Calculations on YFe3 (R-3m) (uniaxial strain ε = +0.75% along [0001]) with GGA-PBEsol yield an atomic volume of 14.3 Å³ per atom.
Experiment gives Cs2PtC2 (P-3m1) a volume of 28.71 Å³/atom (diffraction). With GGA-PBE, we obtain for Cs2PtC2 (P-3m1) an atomic volume of 30.1 Å³ per atom.